First-principles data

* cubic SrSnO3, ε_[001] = +2%, uniaxial: DFT-PBE computed band-gap energy 0.8 eV; vs experiment: unstrained SrSnO3 (Pnma): band gap 3.93 eV
* MgSn3O4 (magnesium tin oxide) in P4mm, tetragonal: DFT-PBE computed band-gap energy 1.1 eV
* InB5N6 in P-62m, hexagonal: HSE06@PBE computed band-gap energy 4.7 eV
* VSnS4 in Cmmm, at 0.5 GPa: DFT (LDA) computed band-gap energy 0.0 eV
* HfSi3C4 in P3m1, at 20 GPa: RPBE computed band-gap energy 0.9 eV
* GeSi5 in Imm2: GW (G0W0@PBEsol) computed band-gap energy 1.0 eV
* ordered SnSe0.5S0.5 in P4/mmm, tetragonal: r²SCAN+rVV10 computed band-gap energy 0.0 eV
* HfPtS4 (hafnium platinum sulfide) in P2/m, monoclinic: LAK computed band-gap energy 1.1 eV
* TaTi3Si3Ge in Pmm2, -1.2% biaxial strain in the (001) plane: DFT-PBEsol computed band-gap energy 0.0 eV
* TaNbO5 (tantalum niobium oxide) in Immm, orthorhombic, 1.5 GPa: AM05 computed band-gap energy 1.7 eV
* Ba2SrSn3O9 (barium strontium tin oxide) in P-3m1, trigonal: RPBE computed band-gap energy 0.0 eV
* CuGaAl intermetallic in Fmmm, orthorhombic: DFT (LDA) computed band-gap energy 0.0 eV
* YI in P-3m1: vdW-DF-cx computed band-gap energy 0.0 eV
* ordered Mg0.5Zn0.5O in Ima2, orthorhombic: HSE06@PBE computed band-gap energy 3.6 eV; vs experiment: Mg0.5Zn0.5O (alloy): band gap 4.5 eV (film)
* WSeTe, two-dimensional (2D) nanosheet: HSE06@PBE computed band-gap energy 1.6 eV
* PtSTe in P2/m, Pm order with 67% unlike pairs: WC computed band-gap energy 0.0 eV
* MnSnSe3 (manganese tin selenide) in R3, rhombohedral, ε_[0001] = +2%, uniaxial: DFT-PBE computed band-gap energy 0.0 eV
* YTaO4 (yttrium tantalum oxide) in P-4m2, tetragonal, 3 GPa: rev-vdW-DF2 computed band-gap energy 2.4 eV; vs experiment: YTaO4 (phase not stated): optical gap 5.1 eV (undoped, absorption and luminescence spectra)
* MoFeB (molybdenum iron boride) in P-62m, hexagonal, constrained to the NbFeB lattice: MS2 computed band-gap energy 0.0 eV
* TaWMo2Se8 in P-6m2, -2.4% biaxial strain in the (0001) plane, other dimensions held: GFN1-xTB (tight binding) computed band-gap energy 0.0 eV
* HfSe2 (hafnium selenide) in P21/c, monoclinic, -1% isotropic strain within the (100) plane: DFT-PBEsol computed band-gap energy 0.5 eV; vs experiment: unstrained HfSe2 (P-3m1): band gap 1.1 eV
* V2SbPSe6, two-dimensional (2D) nanosheet: revPBE computed band-gap energy 0.0 eV
* MnAsO3 in R3m, rhombohedral: DFT-PBEsol (remark: doubtful) computed band-gap energy 0.0 eV
* Pb2SSe in P4/mmm, +2.4% biaxial strain in the (110) plane: DFT (LDA) (remark: doubtful: the gap is so narrow that the bands may be crossed or inverted) computed band-gap energy 0.1 eV; vs experiment: unstrained PbS0.5Se0.5 (alloy, Fm-3m): band gap 0.33 eV (300 K)
* NaOH in Pbcm, orthorhombic: HSE06@PBE computed band-gap energy 5.2 eV
* LaYAl2O6 in I-42m, -3% uniaxial strain along [001]: DFT-HSE06 computed band-gap energy 5.4 eV
* ScIn3O6 in R3: DFT (LDA) computed band-gap energy 2.1 eV
* Cs2AgGaF6 (cesium silver gallium fluoride) in Fm-3m, cubic: DFT-HSE06 computed band-gap energy 4.7 eV
* YScAlN3 (yttrium scandium aluminum nitride) in P3m1, trigonal: DFT-HSE06 computed band-gap energy 1.3 eV
* W3MoSe4Te4 in Pm: LAK (remark: doubtful: so small a gap may close between the k-points) computed band-gap energy 0.0 eV
* B2 AlRu: TPSS computed band-gap energy 0.0 eV; vs experiment: band gap 0 eV (metallic, no gap)
* alpha-GaN, constrained to the AlN lattice: DFT (LDA) computed band-gap energy 2.4 eV; vs experiment: unstrained GaN (wurtzite, P63mc): band gap 3.4 eV (optical)